Simulation summary

## famatinite-type InGa3P4, constrained to the InAl3P4 lattice
LDA results
remark: doubtful
conduction-band effective mass: 0.10 m_0

## InAlN2 (space group R3m), +0.8% biaxial strain in the (0001) plane
r2SCAN results
hole effective mass mh* harmonically averaged over directions: 0.412 m_0
elastic strain energy: 1.717 meV per atom
average in-plane normal stress (+ tensile, − compressive): 2.756 GPa

## CsAu3Te2 (space group P-3m1)
PBEsol results
lowest zone-center optical phonon frequency (negative if imaginary): 10.61 cm-1
relative permittivity εr (electronic contribution, averaged over directions): 7.524
zero-frequency electronic refractive index (directional average): 2.743

## Ge2STe (space group R3m, rhombohedral), +1% isotropic strain within the (0001) plane
GLLB-SC results
calculated VBM–CBM gap: 1.0 eV

## AgBiS2 (space group R-3m, rhombohedral)
PBEsol results
bulk elastic modulus: 76 GPa

## BeWO4 (space group F-43m, cubic)
PBEsol results
Debye temperature from elastic wave velocities: 347.9 K

## B1 SrS
PBE+D3(BJ) results
hole effective mass mh* harmonically averaged over directions: 0.532 m_0

## GaAlAs2 (space group P3m1, trigonal), ε_[0001] = +3.6%, uniaxial
GFN1-xTB (tight binding) results
average volume per atom: 23 Å^3/atom

## SrHgO2 (space group R-3m), -0.75% biaxial strain in the (0001) plane
PBEsol results
elastic stiffness coefficient c33: 201.9 GPa
elastic stiffness coefficient c44: 4.56 GPa
elastic strain energy: 0.674 meV per atom
average in-plane normal stress (+ tensile, − compressive): -0.650 GPa
Poisson's ratio νH in the Hill approximation: 0.395

## RuCu2Al (space group Fm-3m, cubic)
LDA+SOC results
calculated VBM–CBM gap: 0.0 eV

## GaBP2 (space group R3m, rhombohedral)
PBEsol results
lowest zone-center optical phonon frequency (negative if imaginary): 122.9 cm-1

## rock-salt NaCl, +1.5% biaxial (001) strain at constant perpendicular cell length
optB88-vdW results
lowest zone-center optical phonon frequency (negative if imaginary): 156.8 cm-1

## NaNSiO (space group R3m, rhombohedral)
LDA results
enthalpy of formation: -0.9 eV/atom

## Y2MgB6 (space group R-3m, rhombohedral)
LDA results
remark: doubtful: it includes the strain energy of another functional's geometry
formation energy referenced to the P6/mmm phases of YB2 and MgB2: 33.28 meV per atom

## TiSiO4 (space group I-4m2, tetragonal)
r2SCAN results
calculated minimum direct band gap: 2.785 eV

## rock-salt NaBr (space group Fm-3m)
PBEsol results
average volume per atom: 26 Å^3/atom
measured: volume 26.65 Å³/atom (305 K, diffraction)